First-principles data

GGA-PBEsol run on In3GaP4 (P-43m) finished: Voigt–Reuss–Hill shear modulus = 36.11 GPa, isotropic Young's modulus in the Voigt–Reuss–Hill (VRH) scheme = 92.63 GPa, mixing enthalpy with respect to F4̄3m InP and F4̄3m GaP = 15.68 meV/atom, Poisson's ratio (Hill) = 0.283, Vickers hardness predicted by an empirical model = 5.452 GPa, isotropic aggregate VP = 5.054 km/s
GGA-PBEsol run on ordered Sn₀.₅Si₀.₅O₂ (Pc) finished: formation energy = -2.11 eV atom⁻¹
GGA-PBE run on Hf4N3 (I4/mmm), (100) surface, 6.8 Å film finished: ⟨dNN⟩ = 2.208 Å, distance between the top and bottom atomic planes of the slab = 4.861 Å, minimum interatomic distance = 2.139 Å
r2SCAN+D3(BJ) run on GaIn₂N₆Sc₃ (R3) finished: S-wave velocity of the polycrystalline material = 3.218 km/s, Debye temperature (elastic) = 446.4 K
PET-MAD-S 1.6 (machine-learned potential) run on CuY (Pm3̄m) finished: bulk modulus = 70 GPa; vs lab value: bulk modulus = 70.1 GPa (single crystal, from measured single-crystal elastic constants)
r2SCAN+rVV10 run on InTe (P63/mmc), sheet, 3 layers finished: calculated band gap = 1.07 eV; vs lab value: InTe (P63/mmc): band gap = 2.1 eV (film, 1 layer, scanning tunnelling spectroscopy)
HSE06@PBE run on AsGa, (10-10) film, about 10 Å thick finished: calculated band gap = 1.69 eV
DFT-LDA run on F₄V, sheet (remark: doubtful) finished: a = 4.765 Å, cell length b = 5.240 Å
r²SCAN run on TaW6 (Fmmm), (010) surface, 11.2 Å film finished: calculated band gap = 0.00 eV
rev-vdW-DF2 run on Pd2Te2SeS (P3m1) finished: mean density of states in a window of roughly ±0.4 eV centred on EF = 0.459 states/eV per atom
PET-OMat-S (machine-learned potential) run on ordered Ga₀.₄Al₀.₆As (Cm) finished: Voigt–Reuss–Hill shear modulus = 39.77 GPa, isotropic Young's modulus in the Voigt–Reuss–Hill (VRH) scheme = 98.77 GPa, Poisson's ratio (Hill) = 0.242, Vickers hardness predicted by an empirical model = 6.006 GPa, isotropic aggregate VP = 5.287 km/s, S-wave velocity of the polycrystalline material = 3.086 km/s
GGA-PBEsol run on AlTaO4 (Pbcn), (010) surface, 5.6 Å film finished: CBM depth below vacuum = 3.14 eV
DFT-LDA run on ordered In₀.₄Ga₀.₄Al₀.₂P (R3m) finished: calculated band gap = 0.79 eV
GGA-PBEsol run on ordered Mg₀.₅Zn₀.₅SiO₃ (Cm) finished: conduction-band effective mass = 0.36 mₑ
PBE0@PBE run on PdF2-type F₂Mg(001), 5.0 Å film finished: calculated band gap = 8.66 eV; vs lab value: bulk F2Mg (P42/mnm): band gap = 12.0 eV
GGA-PBEsol run on β-quartz GeO₂ (P6₂22) (remark: doubtful: it includes the strain energy of another functional's geometry) finished: formation energy = -1.55 eV atom⁻¹; vs lab value: GeO2 (phase not stated): formation enthalpy = -560.8 kJ/mol
GGA-PBEsol run on GeSiTi (Fdd2), Si-site Al, 1 in 12 finished: substitution energy E_sub = 0.34 eV
GGA-PBEsol run on ordered LiTa₀.₅Nb₀.₅O₃ (R3), neutral vacant Li site (site 1 of 2), 40-atom cell, from the pure elements finished: ΔEf = 5.16 eV
HSE06@PBE run on K2WO4 (P-1), Mo substituting for W, 1 in 4 finished: calculated maximum bandgap in the neighbourhood of the Fermi energy = 6.236 eV, calculated energy of the lowest unoccupied state relative to the highest occupied state = 6.236 eV
r²SCAN run on ordered Ga₀.₅Al₀.₅Sb₀.₂₅As₀.₇₅ (C2), Al-site Cd (next to 4 As), 1 in 12 finished: calculated maximum bandgap in the neighbourhood of the Fermi energy = 0.728 eV, calculated energy of the lowest unoccupied state relative to the highest occupied state = 0.000 eV
GGA-PBEsol run on PdSe (P6₃/mmc) finished: formation energy = -0.29 eV atom⁻¹
GGA-PBEsol run on Bi4SSe5, Ga substituting for Bi (site 2 of 4) in a sheet, 1 in 8 finished: a = 4.076 Å, cell length b = 7.049 Å, geometric thickness (center to center of the outermost atoms) = 7.012 Å, mean dopant-site bond length (CN = 6) = 2.991 Å, relative change in area per atom = -0.837 %
DFT-LDA run on alpha-PbO (P4/nmm), neutral Pb vacancy, under -1.5% of biaxial strain in the (001) plane, 32-atom cell, O-rich finished: ΔEf = 1.48 eV
HSE run on SrS, (001) film, about 9 Å thick finished: calculated direct band gap = 3.428 eV